Computed values

At the HSE12s level, BaSrAl4S4Se4 [C222, orthorhombic] shows a calculated band gap Eg of 4.40 eV. At the hybrid DFT (HSE06) level, TlPF4 [C2, monoclinic] shows a calculated band gap Eg of 5.26 eV. According to HSEsol, Hf2CN [Pmma, orthorhombic] (on the lattice of Nb2CN) has a calculated band gap Eg of 0.00 eV. At the r2SCAN+D3(BJ)-ATM level, InGa3N4 (indium gallium nitride) [R3m, rhombohedral] shows a calculated band gap Eg of 0.96 eV. In experiments on InGa3N4 (alloy, P63mc), the band gap is 2.55 eV (film, 105 nm, 295 K, optical transmission). According to GW (G0W0 from r2SCAN), discandium trisulfide [Pbcn, orthorhombic] has a calculated band gap Eg of 2.74 eV. Measurements on Sc2S3 (Fddd) find a band gap of 2.8 eV. According to hybrid DFT (HSE06), 8H-carborundum (at 5 GPa) has a calculated band gap Eg of 2.68 eV. When SiC (8-layer polytype, P63mc) at ambient pressure is measured, the band gap is 2.8 eV (optical). According to DFT (LDA), CaGe4O9 [C2, monoclinic] (-1% biaxial strain in the (010) plane) has a calculated band gap Eg of 3.55 eV. At the RS-DDH level, Te2O3F2 [P-1, triclinic] shows a calculated band gap Eg of 5.44 eV. At the hybrid DFT (HSE06) level, Mg5SeTe4 [I-4m2, tetragonal] (-1% biaxial strain in the (001) plane) shows a calculated band gap Eg of 3.06 eV. At the hybrid DFT (HSE06) level, Y2FeZnC (yttrium iron zinc carbide) [P4/mmm, tetragonal] shows a calculated band gap Eg of 0.00 eV. According to hybrid DFT (HSE06), CrB-type tungsten monoboride (-2.4% uniaxial strain along [010]) has a calculated band gap Eg of 0.00 eV. Experimentally, unstrained WB (Cmcm) has a band gap of 0 eV (a metal, no gap). According to DFT (r2SCAN), SnZn3Se2Te2 [R3m, rhombohedral] has a calculated band gap Eg of 0.77 eV. According to vdW-DF2, SrHfPdAs2 (strontium hafnium palladium arsenide) [I-4m2, tetragonal] (on the lattice of SrHfNiAs2) has a calculated band gap Eg of 0.00 eV. At the hybrid DFT (HSE06) level, Ga4AlSbAs4 [R3m, rhombohedral] shows a calculated band gap Eg of 0.58 eV. At the RS-DDH level, MgIn2GeN4 [I-42m, tetragonal] (-0.5% biaxial strain in the (100) plane) shows a calculated band gap Eg of 2.10 eV. According to hybrid DFT (HSE06), RbTlPdF3Br [Pm] (-1% biaxial strain in the (001) plane) has a calculated band gap Eg of 2.88 eV.